Computed values

Experiment gives PtAs2 (Pa-3) a volume of 17.70 Å³/atom (diffraction). When PtAs2 in Pa-3 is calculated with PBEsol, the average volume per atom is 17.9 Å³ per atom.

We ran SOGGA on LuY2Fe9 in R-3m and found that its electronic DOS in a window of about ±0.4 eV centered on the Fermi energy is 1.038 states/eV per atom, its electron spin polarization in an energy window around E_F is -10.82 % and its largest atomic spin magnetic moment is 1.895 Bohr magnetons.

In experiments on unstrained WS2 (R3m), the volume is 17.74 Å³/atom (diffraction). When rhombohedral WS2 (uniaxial strain ε = +0.5% along [1-100]) is calculated with HSE06+D3, the average volume per atom is 18.1 Å³ per atom.

When Cd4ZnSeTe4 in Cm is calculated with revM06, the calculated E_g (direct) is 2.909 eV.